- RuIr8, (110)-oriented film, film thickness ~12 Å, {100}-oriented with respect to the parent cubic axes, Au in place of the outermost Ir: HSE06 hybrid DFT work function Φ 5.05 eV
- La2Pt4Al3Si (C222), copper-on-platinum substitution (Cu_{Pt}) (site 3 of 3), 1 in every 12 substituted: DFT (PBEsol) substitution energy 1.80 eV
- RuRh3 (I4/mmm), (100) surface, 3.8 Å film: WC (remark: doubtful: it includes the strain energy of another functional's geometry) surface energy γ 2.83 J m-2
- ordered Hg0.25Zn0.75Se (Pmn2_1), silver-on-mercury substitution (Ag_{Hg}), 1 in every 4 substituted: HSE06 hybrid DFT computed widest DOS gap near the Fermi level EF 1.616 eV, computed ε(lowest unoccupied) − ε(highest occupied) 0.000 eV
- K3MnH5 (I4/mcm), neutral hydrogen vacancy (V_{H}) (1-fold site), 36-atom host supercell: DFT-LDA (remark: not the ground state) total spin moment ms of the cell 19 μB, maximum spin magnetic moment on a single atom 4.602 μB
- PtAu4 (I4/m), (101) facet, 3.4 Å thin film: r2SCAN+SOC (remark: doubtful: it includes the strain energy of another functional's geometry) surface energy γ 1.29 J m-2
- MgVO3 (Cmcm): r2SCAN+rVV10 atomic volume 13.8 Å3/atom [observed: MgVO3 (Cmmm): volume 13.88 Å³/atom (diffraction)]
- SrNiO3 (P63mc), (10-10) surface, 4.6 Å film: LDA+U valence band maximum below the vacuum level 4.20 eV